[DFT-PBE] Hf2SnGeO8 [I-4m2]: cell parameter a = 6.771 Å, c = 6.578 Å, mass density = 7.447 g/cm³, mean NN distance = 1.904 Å, average distance from Ge to its 4 nearest neighbors = 1.778 Å
[DFT-PBEsol] InGa3Al2N6 [Cm], neutral Al vacancy (site 2 of 2), 36-atom cell: calculated widest gap in the density of states around E_F = 1.159 eV, calculated HOMO-LUMO energy gap ΔE_HL = 0.000 eV
[PBE+D3(BJ)] Pb3SnI8 [P2/m] (remark: without LO-TO splitting): ω_max(Γ) = 129 cm⁻¹
[DFT-r2SCAN] Ni2GaAs [Pmn21], (100) surface plane, 10.4-Å-thick slab: DOS at the Fermi level = 0.434 states/eV per atom
[r2SCAN+rVV10] ordered In0.75Al0.25N [Pm], neutral indium vacancy (site 2 of 3), 32-site supercell, all Δμ = 0 relative to the elemental phases (remark: doubtful: it includes the strain energy of another functional's geometry): E_f = 6.51 eV
[DFT (LDA)] IGZO [R3m], gallium-site lead, substitution level 1/4 (remark: doubtful): net μ_spin per cell = 0.000 μB, maximum local spin moment = 0.000 μB
[PET-OMat-S (machine-learned potential)] β-AlNi: mean atomic volume = 12.0 Å^3/atom; vs experimental value: volume 11.96 Å³/atom (diffraction)
[DFT (LDA)] GeSi11 [P3m1], silicon-site arsenic (site 3 of 11), substitution level 1/33: cell parameter a = 3.826 Å, c = 18.91 Å, average nearest-neighbor distance at the 4-coordinate dopant site = 2.418 Å, volume change per atom = 0.277 %
[PW91] Cd3Se2Te [P3m1], tellurium-site bismuth, substitution level 1/4 (remark: doubtful: the moment doesn't fit the electron count, so bands are partly filled on this k-mesh): calculated HOMO-LUMO energy gap ΔE_HL = 0.000 eV
[DFT-r2SCAN] Pb2SnS3 [P21/m]: E_form = -0.60 eV/atom
[DFT-PBE] 2H-SiC [P63mc], (10-10) surface, 8.0 Å film, hydrogen-capped: IP = 4.98 eV
[PBE+D3(BJ)] HfSnSe4 [C2/m], nanosheet, 1-layer-thick film: N(E) within ~0.2 eV of E_F = 0.203 states/eV per atom
[DFT-PBE] LaCuSb2 [P4/nmm], (100) surface, 8.8 Å film (remark: doubtful): N(E) within ~0.2 eV of E_F = 0.352 states/eV per atom
[DFT-r2SCAN] InGaS3 [Cc]: average distance from Ga to its 4 nearest neighbors = 2.299 Å
[DFT-PBEsol] monoclinic GaAlO3 [C2/m], (100) surface plane, 11.7-Å-thick slab: mean NN distance = 1.844 Å, distance between the top and bottom atomic planes of the slab = 9.844 Å, shortest interatomic contact = 1.810 Å
[DFT (LDA)] PdPt5Ge3 [Amm2]: N(E) within ~0.4 eV of E_F = 0.221 states/eV per atom, energy relative to the composition-weighted average of Pd2Ge and Pt2Ge in their P-62m forms = -0.474 meV per atom
[rev-vdW-DF2] chromium thiophosphate [C2/m]: E_form = -0.53 eV/atom
[DFT-PBEsol] beta-brass (CuZn) [Pm-3m]: N(E) within ~0.4 eV of E_F = 0.256 states/eV per atom
[DFT (LDA)] Ta3CN2 [Amm2]: N(E) within ~0.2 eV of E_F = 0.219 states/eV per atom
[DFT-PBE] Co2Si [Pnma], neutral Co vacancy (site 1 of 2), 24-atom cell: avg. 1NN radial relaxation around the defect (+ outward, − inward) = -0.034 Å, maximum change in position of a host atom = 0.150 Å
[DFT-PBEsol] ordered Hf0.5Ti0.5N [Pmmn]: N(E) within ~0.2 eV of E_F = 0.367 states/eV per atom
[DFT-r2SCAN] shandite-type Rh3Pb2Se2, lead-site aluminum (6-fold site), substitution level 1/8: ΔE_sub = -0.35 eV
[DFT-PBEsol] monoclinic sodium hydroxide [P21/m]: mean atomic volume = 10.5 Å^3/atom; vs experimental value: volume 10.98 Å³/atom (diffraction)
[LDA+U] iron oxychloride [P2/c], chlorine-site sulfur, substitution level 1/12: net μ_spin per cell = 1 μB, maximum local spin moment = 4.010 μB
[DFT-PBEsol] Nb2CSb MAX phase, (11-20) surface plane, 8.3-Å-thick slab: E_surf = 2.13 J/m2
[DFT (LDA)] ordered Ge0.25Si0.75 [C2/m], neutral silicon self-interstitial, 32 atoms/cell: maximum change in position of a host atom = 2.162 Å
[DFT-PBEsol] LaScBr4Cl2 [Pm]: Debye temperature (elastic) = 155.3 K
[DFT-PBE] IrNiGe2 [P21/m], (010) surface plane, 3.6-Å-thick slab: work function = 4.61 eV
[PBE+D3(BJ)] TiSnS2Se2 [C2/m], nanosheet, 1-layer-thick film: N(E) within ~0.2 eV of E_F = 0.215 states/eV per atom
[HSE06@PBE] SnGeO4 [P21212], (010) surface, 7.7 Å film: IP = 8.76 eV
[DFT-r2SCAN] ordered Hf0.5Ti0.5WSi2 [Pm], silicon-site germanium (site 1 of 8), substitution level 1/16: ΔE_sub = 0.62 eV
[DFT-PBE] bismuth antimonide [R3m], (11-20) surface plane, 11.1-Å-thick slab (remark: doubtful: it includes the strain energy of another functional's geometry): E_surf = 0.34 J/m2